DFT results

We ran revPBE on infinite-layer CaCuO$_2$ and found that its electronic density of states near the Fermi level (within about 0.2 eV) is 0.181 states/eV per atom and its average electron speed at the Fermi level is 6.571 10⁵ m/s. When GaAlP$_2$ in Cm, #8 is calculated with PBEsol, the length of lattice vector a is 12.79 Å, the unit-cell parameter b is 3.860 Å, the c lattice constant is 6.677 Å, the ρ is 3.247 g cm⁻³, the mean NN distance is 2.360 Å and the angle β between the conventional lattice vectors a and c is 100.1 °. When Ge2ZnO3 in P4mm (on the lattice of Sn2ZnO3) is calculated with rev-vdW-DF2, the mean NN distance is 2.078 Å and the mean bond length between the Ge site and its 4 nearest neighbours is 2.155 Å. When BiRuFe$_2$O$_6$ in R3, #146 (pressurized to 2.5 GPa) is calculated with PBEsol (remark: not the ground state), the length of lattice vector a is 5.219 Å, the c lattice constant is 13.66 Å, the ρ is 8.001 g cm⁻³, the mean NN distance is 1.976 Å, the shortest O–neighbor distance in the first coordination shell is 1.904 Å and the longest O–neighbour distance in the first coordination sphere is 2.269 Å. When cubic perovskite strontium titanate (+1.6% biaxial strain in (001), no Poisson relaxation) is calculated with HSE06, the computed minimum vertical band gap is 3.543 eV. In the lab, unstrained SrTiO3 (cubic perovskite, Pm-3m) shows a smallest direct gap of 3.75 eV. When InZnVO$_4$ in P222$_1$, #17 is calculated with PBE+U, the largest on-site spin moment is 1.890 Bohr magnetons. When a sheet of GaAsSe2Te is calculated with RPBE, the computed minimum vertical band gap is 0.983 eV. When PtSi$_5$C$_5$Sn in P3m1, #156 (uniaxial strain ε = +2.4% along [1-100]) is calculated with PET-OMat-S (machine-learned potential), the volume per atom is 12.8 Å³/atom. We ran MACE-MPA-0 (machine-learned potential) on tantalum pentoxide in Pmmn, #59 and found that its volume per atom is 14.2 Å³/atom. In experiments on Ta2O5 (Pmmm), the volume is 12.73 Å³/atom (diffraction). When RuNiGe2 in Pmc21 (-1.2% biaxial strain in the (001) plane) is calculated with PET-OMat-S (machine-learned potential), the volume per atom is 14.2 Å³/atom. When Zr$_3$SiO$_8$ in Pmm2, #25 is calculated with PBEsol, the ρ is 5.515 g cm⁻³, the mean NN distance is 1.905 Å, the length of lattice vector a is 3.465 Å, the unit-cell parameter b is 7.002 Å, the c lattice constant is 5.333 Å and the mean bond length between the Si site and its 4 nearest neighbours is 1.788 Å. We ran PBE on Pt$_{11}$Ni$_2$In$_9$ in C2/m, #12 and found that its ΔH$_f$ is -0.38 eV per atom. When HfZrGe$_2$O$_8$ in Cm, #8 is calculated with MACE-MPA-0 (machine-learned potential), the Hill shear modulus is 55.87 GPa, the E$_{VRH}$ is 150.0 GPa, the Poisson's ratio from the Hill-averaged bulk and shear moduli is 0.342, the polycrystalline P-wave velocity is 6.268 km/s, the v$_t$ (polycrystal) is 3.072 km/s and the elastic Debye temperature θ$_D$ is 440.4 K. When SnSi$_5$C$_6$ in P31m, #157 is calculated with PBE, the ΔH$_f$ is -0.06 eV per atom. We ran GFN1-xTB (tight binding) on 4H-silicon (+3% biaxial strain in (11-20), no Poisson relaxation) and found that its computed band-gap energy is 0.52 eV. As measured, unstrained Si (Fd-3m) has a band gap of 1.1 eV (bulk). We ran GFN1-xTB (tight binding) on MoSSe in P-3m1, #164 (biaxially strained by -1.5% in the (0001) plane) (remark: doubtful: it relaxed to a cell whose proportions differ from the given one's by over 8%) and found that its total energy per atom referenced to zero strain is 4.646 meV per atom and its average in-plane stress (tensile positive) is -2.657 GPa. We ran PBEsol on CdMg2N2 in P-3m1 and found that its computed minimum vertical band gap is 0.682 eV. When Cd$_5$S$_3$Se$_2$ in R-3m, #166 is calculated with WC, the volume per atom is 21.0 Å³/atom. We ran PBEsol on LaYAl2O6 in P4/mmm (-1.6% uniaxial strain along [001]) and found that its average lateral strain is 0.413 %. When Sr$_2$NbZrS$_2$O$_4$ in I4/m, #87 is calculated with LDA, the ρ is 5.085 g cm⁻³, the mean NN distance is 2.265 Å, the length of lattice vector a is 5.688 Å, the c lattice constant is 9.841 Å and the mean bond length between the Nb site and its 4 nearest neighbours is 2.002 Å. When Ta3VC4 in C2/m (R-3m order) is calculated with RPBE, the electronic density of states near the Fermi level (within about 0.4 eV) is 0.384 states/eV per atom. When zinc metasilicate ilmenite (uniaxially strained by +1.5% along [1-100], zero transverse strain) is calculated with rigid-ion Morse (force field), the total energy per atom referenced to zero strain is 2.264 meV per atom and the uniaxial stress (tension positive) is 5.127 GPa. When C14 YMg2 in P63/mmc is calculated with r2SCAN, the electronic density of states near the Fermi level (within about 0.4 eV) is 0.954 states/eV per atom. When zinc-blende SiGe (biaxially strained by +1% in the (001) plane) is calculated with PBE0, the computed band-gap energy is 1.57 eV. Experimentally, Si0.5Ge0.5 (alloy, amorphous) has an optical gap of 1.45 eV (film, hydrogenated a-Si,Ge:H, about 50 at.% Ge, glow discharge, Tauc plot). When Ga$_5$BN$_4$Sb$_2$ in P3m1, #156 is calculated with r2SCAN, the ΔH$_f$ is -0.22 eV per atom. We ran PBEsol on L12 PdCu$_3$ in Pm-3m, #221 (relaxed from P4/mmm polymorph 2) and found that its computed band-gap energy is 0.00 eV. Experimentally, PdCu3 (Fm-3m) has a band gap of 0 eV (a metal, no gap). We ran rigid-ion Morse (force field) on zirconia in C2/m, #12 and found that its volume per atom is 15.1 Å³/atom. Experiment gives ZrO2 (P21/c) a volume of 11.72 Å³/atom (diffraction). We ran PET-MAD-S 1.6 (machine-learned potential) on Ga$_3$P$_2$N in Cc, #9 (uniaxial strain ε = +2% along [100]) and found that its volume per atom is 17.0 Å³/atom. We ran PBE+U on Na2Mn2O3F2 in C2/m and found that its ΔH$_f$ is -2.14 eV per atom. When VP$_2$O$_7$ in P2$_1$, #4 is calculated with PBE, the volume per atom is 13.1 Å³/atom. As measured, it has a volume of 12.38 Å³/atom (diffraction). When berlinite (aluminum phosphate) in P3$_1$21, #152 is calculated with PBEsol, the computed band-gap energy is 5.66 eV. When AlPO4 (phase not stated) is measured, the optical gap is 8.1 eV. We ran PBEsol on ZrTaNb$_2$N$_4$ in Pmm2, #25 and found that its electronic density of states near the Fermi level (within about 0.2 eV) is 0.337 states/eV per atom.